DFT results

In experiments on S (Fddd) at ambient pressure, the volume is 25.78 Å³/atom (diffraction). At the rev-vdW-DF2 level, S (C2/m) (pressurized to 6 GPa) shows a volume of 18.6 A^3/atom.
At the r2SCAN level, Pb2Cd3SnS6 (P3m1) shows a volume of 22.9 A^3/atom.
At the MS2 level, WMoNi₂ (P4/mmm) (with the lattice vectors of WMoRu₂) shows a N(E) within ~0.2 eV of EF of 1.078 states/eV per atom and an average vF of 3.358 10⁵ m/s.
According to PET-OMat-S (machine-learned potential), MnCo2In3 (P4/mmm) has a ΔHf of 0.16 eV per atom.
At the evGW0@r²SCAN level, AgHgSI (Pmma) shows a calculated VBM–CBM gap of 2.49 eV.
According to r²SCANh, LuScTa2O8 (P2) (-0.75% biaxial strain in the (100) plane) has a calculated VBM–CBM gap of 5.56 eV.
According to r2SCAN, Fe₂NiPtGe₈ (Immm) has a N(E) within ~0.4 eV of EF of 0.229 states/eV per atom, a spin polarisation in the vicinity of the Fermi level of 33.02 % and a maximum site-projected spin moment of 1.263 μ_B.
According to LDA, SnTe₂ (I4/mcm) has a ΔHf of -0.11 eV per atom.
According to PBEsol+DMFT, VB (I4₁/amd) (pressurized to 10 GPa) has a maximum dynamically screened moment of a d shell in the paramagnetic state of 0.064 μ_B, a maximum equal-time d-shell moment of 1.759 μ_B and a quasiparticle mass renormalization of 1.172.
According to LDA, C₁₁H₁₅CuCl₂N₂O₂ (P1) (remark: doubtful) has an average electron effective mass of 5.69 m_0.
According to r2SCAN, MnCo₂Pb (Fm3̄m) (-1.5% [001] uniaxial strain) has a N(E) within ~0.2 eV of EF of 0.641 states/eV per atom, an average vF of 3.978 10⁵ m/s, a spin polarisation in the vicinity of the Fermi level of -24.08 %, a maximum site-projected spin moment of 3.583 μ_B, an E_strained − E_unstrained of 1.163 meV/atom and a uniaxial stress (tension positive) of -1.923 GPa.
At the r²SCAN+rVV10 level, CrNi₅ (Cmmm) (remark: doubtful: it includes the strain energy of another functional's geometry) shows a ΔHf of 0.04 eV per atom.